{"compound": "tetragonal AlCo4Ti5", "space_group": "P4/mmm", "system": "biaxially strained by -1% in the (110) plane", "method": "PBEsol", "largest spin moment on one atom [μB]": 0.570, "mean in-plane stress, positive in tension [GPa]": -2.334}
{"compound": "Hf2VS6", "space_group": "R-3", "system": "-1.5% biaxial strain in the (0001) plane", "method": "r2SCAN+D3(BJ)", "density of states within about 0.2 eV of the Fermi level [states/eV per atom]": 0.460, "spin polarisation near the Fermi level [%]": 96.63, "largest spin moment on one atom [μB]": 1.206}
{"compound": "rhombohedral Ga5N2As3", "space_group": "R3m", "method": "PBEsol", "volume [Å³/atom]": 17.9}
{"compound": "monoclinic Hg2Pd", "space_group": "C2/m", "method": "r2SCAN", "calculated band gap [eV]": 0.00}
{"compound": "cubic MnCsCl3", "system": "biaxially strained by -3% in the (001) plane", "method": "PBEsol", "volume [Å³/atom]": 24.2, "experiment": "unstrained MnCsCl3 (R3m): volume = 28.11 Å³/atom (diffraction)"}
{"compound": "tetragonal Bi2MgO6", "space_group": "P42/mnm", "system": "biaxially strained by +2% in the (001) plane", "method": "PBEsol", "energy relative to the unstrained cell [meV/atom]": 5.820, "mean in-plane stress, positive in tension [GPa]": 3.873}
{"compound": "tetragonal In3Nb4", "space_group": "I4/mmm", "method": "PET-OMat-S (machine-learned potential)", "lowest optical phonon at the zone centre (negative if imaginary) [cm⁻¹]": 72.23}
{"compound": "tetragonal GaAu4Ba2Ge3", "space_group": "P-4m2", "method": "r2SCAN", "volume [Å³/atom]": 22.7}
{"compound": "cubic TiPbSe3", "space_group": "Pm-3m", "method": "PBEsol", "density of states within about 0.2 eV of the Fermi level [states/eV per atom]": 0.489}
{"compound": "double perovskite IrCaSr2O6", "method": "r2SCAN", "remark": "not the ground state; doubtful: differences from other cells or methods may come from unequal k-meshes, smearings or other settings", "largest spin moment on one atom [μB]": 1.376, "experiment": "ordered moment = 1.33 μB (powder, for Ir, neutron diffraction)"}
{"compound": "CuAgAs2N4", "space_group": "I-4", "method": "MACE-MPA-0 (machine-learned potential)", "bulk modulus [GPa]": 110}
{"compound": "VSnNbS6", "space_group": "R3", "method": "LDA", "remark": "doubtful: so small a gap may close between the k-points", "calculated band gap [eV]": 0.03}
{"compound": "orthorhombic B5N3PAs", "space_group": "Imm2", "method": "PET-MAD-S 1.6 (machine-learned potential)", "bulk modulus [GPa]": 244}
{"compound": "orthorhombic LaBaNS", "space_group": "Pca21", "method": "HSE06", "volume [Å³/atom]": 28.2}
{"compound": "monoclinic V4Hf3N7", "space_group": "C2/m", "system": "fixed Hf3Nb4N7 cell", "method": "r2SCAN+SOC", "density of states within about 0.4 eV of the Fermi level [states/eV per atom]": 0.267}
{"compound": "cubic In8IrCu3", "space_group": "Pm-3m", "method": "PET-OMat-S (machine-learned potential)", "energy of formation [eV/atom]": -0.06}
{"compound": "rhombohedral Ga4SbBi3", "space_group": "R3m", "method": "PET-MAD-S 1.6 (machine-learned potential)", "shear modulus (Hill average) [GPa]": 25.19, "Young's modulus (Hill average) [GPa]": 63.37, "elastic constant C11 [GPa]": 82.69, "elastic constant C12 [GPa]": 27.29, "elastic constant C13 [GPa]": 21.14, "elastic constant C33 [GPa]": 88.12}
{"compound": "tetragonal CdPb4S3Se2", "space_group": "I4/mmm", "system": "-2.4% strain applied along the [001] axis", "method": "GW (G0W0 from r2SCAN)", "calculated smallest direct gap [eV]": 0.941}
{"compound": "orthorhombic PtSeO4", "space_group": "Cmcm", "system": "fixed NiSeO4 cell", "method": "GW (G0W0 from r2SCAN)", "calculated band gap [eV]": 1.64}
{"compound": "C6N6Te3", "space_group": "P21/m", "system": "on the lattice of C6N6Se3", "method": "rVV10", "mean distance to the nearest neighbour [Å]": 1.442, "mean distance from the Te site to its 2 nearest neighbours [Å]": 2.113}
{"compound": "rhombohedral Pb2Nb3Ti3", "space_group": "R32", "method": "WC", "net moment [μB/atom]": 0.00}
{"compound": "MgGa2Te4", "space_group": "C2", "method": "PBEsol", "median energy of the optical transitions [eV]": 3.872, "energy relative to the I-42m order [meV/atom]": -17.81}
{"compound": "tetragonal WAs2", "space_group": "I4/mcm", "method": "SevenNet-l3i5 (machine-learned potential)", "elastic constant C44 [GPa]": 47.27, "Poisson's ratio (Hill average)": 0.351, "longitudinal speed of sound in a polycrystal [km/s]": 4.590, "transverse speed of sound in a polycrystal [km/s]": 2.201, "elastic Debye temperature [K]": 286.8}
{"compound": "hexagonal Ti3GeN2", "space_group": "P63/mmc", "method": "MACE-MPA-0 (machine-learned potential)", "lowest optical phonon at the zone centre (negative if imaginary) [cm⁻¹]": 80.11}
{"compound": "monoclinic AgCuGeS3", "space_group": "Cm", "method": "HSEsol", "calculated band gap [eV]": 0.58}
{"compound": "tetragonal Al2GaCo3", "space_group": "I4/mmm", "system": "I4/mmm-type order, 67% pairs of dissimilar atoms", "method": "WC", "remark": "doubtful: it includes the strain energy of another functional's geometry", "energy of formation [eV/atom]": -0.51}
{"compound": "orthorhombic Ge5SnSe4Te2", "space_group": "Pmm2", "method": "LDA", "remark": "doubtful: it includes the strain energy of another functional's geometry", "energy of formation [eV/atom]": -0.07}
{"compound": "orthorhombic ordered SrSn0.75Si0.25", "space_group": "Pmm2", "method": "HSE06", "calculated band gap [eV]": 0.00}
{"compound": "orthorhombic Ru4Fe5Si3", "space_group": "Imm2", "system": "fixed Fe5Co4Si3 cell", "method": "HISS", "calculated band gap [eV]": 0.00}
{"compound": "rhombohedral WTa3B3", "space_group": "R3m", "method": "MACE-MPA-0 (machine-learned potential)", "remark": "without LO-TO splitting", "top optical phonon [cm-1]": 608}
{"compound": "AlFe2B2 MAB phase", "method": "PBEsol", "calculated band gap [eV]": 0.00, "experiment": "band gap = 0 eV (metallic, no gap)"}
{"compound": "monoclinic Ag2MgSiSSe3", "space_group": "Cm", "method": "PET-OMat-S (machine-learned potential)", "lowest optical phonon at the zone centre (negative if imaginary) [cm⁻¹]": 37.76}